DFT results

Calculations on an As-on-Ge substitution (site 1 of 2) in SrMgRh₂Ge₂ (P4mm, No. 99) (1 in 8) with PBEsol yield a density of states within about 0.4 eV of the Fermi energy of 0.412 states/eV per atom.
Calculations on BaSrTa2Ir2 (P4mm) with r²SCAN-L yield a density of states within about 0.4 eV of the Fermi energy of 0.825 states/eV per atom.
With r²SCAN, we obtain for PdNi₂Ge₂Si (P4mm, No. 99) a density of states within about 0.4 eV of the Fermi energy of 0.435 states/eV per atom.
Calculations on a Mn-on-Co substitution in ZrRuCoGa (F4̄3m, No. 216) (25% Mn) with WC yield a density of states within about 0.4 eV of the Fermi energy of 0.509 states/eV per atom, an electron spin polarization in an energy window around EF of -43.15 %, a total spin moment ms of the cell of 1.84 μ_B and a maximum spin magnetic moment on a single atom of 2.224 μ_B.
With PBEsol, we obtain for D019 Fe3Sn (P63/mmc) a density of states within about 0.4 eV of the Fermi energy of 0.780 states/eV per atom, an electron spin polarization in an energy window around EF of -24.56 % and a maximum spin magnetic moment on a single atom of 2.217 μ_B. In the lab, it shows an ordered moment of 2.27 μB (single crystal, for Fe, 2 K, SQUID saturation magnetisation per Fe).
With optB88-vdW, we obtain for a Sn-on-Ge substitution in Ca₃PdGa₃Ge₂ (P31m, No. 157) (1 in 6) a density of states within about 0.4 eV of the Fermi energy of 0.359 states/eV per atom.
Calculations on an In-on-Ti substitution in 1T-titanium ditelluride (1 in 9) with r²SCAN+D3(BJ) yield a density of states within about 0.4 eV of the Fermi energy of 0.440 states/eV per atom.
Calculations on ordered Sr₁.₅Ca₁.₅Sn₅ (C2, No. 5) with r²SCAN yield a density of states within about 0.4 eV of the Fermi energy of 0.372 states/eV per atom, a GH of 20.26 GPa, a modulus of elasticity (Hill average) of 51.41 GPa, an energy relative to the composition-weighted average of Sr₃Sn₅ and Ca₃Sn₅ in their Cmcm forms of 16.38 meV per atom, a Voigt-Reuss-Hill Poisson ratio ν_VRH of 0.269 and a polycrystalline longitudinal sound velocity of 3.445 km/s.
With r²SCAN, we obtain for an Y-on-Ba substitution (8-fold site) in Ba₃Zn₂Sn₂ (C2/m, No. 12) (1 in 12) a density of states within about 0.4 eV of the Fermi energy of 0.587 states/eV per atom.
Calculations on a vanadium-on-Al substitution (6-fold site) in delta-Pd₂Al₃ (1 in 18) with PBEsol yield a density of states within about 0.4 eV of the Fermi energy of 0.367 states/eV per atom, an electron spin polarization in an energy window around EF of 23.98 % and a maximum spin magnetic moment on a single atom of 1.868 μ_B.
Calculations on Ti₃MoC₄ (R3̄m, No. 166) with HSE06 yield a density of states within about 0.4 eV of the Fermi energy of 0.208 states/eV per atom.
Calculations on a neutral vacant Se site (site 6 of 9) in ordered PtSe₁.₈Te₀.₂ (P3m1, No. 156) (60-atom cell) with r²SCAN yield a density of states within about 0.4 eV of the Fermi energy of 0.239 states/eV per atom.
With PBEsol, we obtain for a Zr-on-Hf substitution (site 4 of 4) in Hf₄TiV₂N₇ (R3m, No. 160) (8.33% Zr) (remark: doubtful) a density of states within about 0.4 eV of the Fermi energy of 0.430 states/eV per atom, an electron spin polarization in an energy window around EF of 1.46 % and a maximum spin magnetic moment on a single atom of 0.748 μ_B.
Calculations on ordered Y₆PbAs₃.₅Sb₃.₅ (P1̄, No. 2) (close pair) with OFR2 yield a density of states within about 0.4 eV of the Fermi energy of 0.299 states/eV per atom.
Calculations on ordered Mg₀.₅Zn₀.₅Pt₃ (Fm3̄m, No. 225) with LDA yield a density of states within about 0.4 eV of the Fermi energy of 0.744 states/eV per atom, a GH of 92.91 GPa, a modulus of elasticity (Hill average) of 247.6 GPa, a Voigt-Reuss-Hill Poisson ratio ν_VRH of 0.333, a polycrystalline longitudinal sound velocity of 4.531 km/s and an isotropic aggregate VS of 2.270 km/s.
Calculations on Pd3AuSn2Sb6 (R-3) with PBEsol yield a density of states within about 0.4 eV of the Fermi energy of 0.442 states/eV per atom.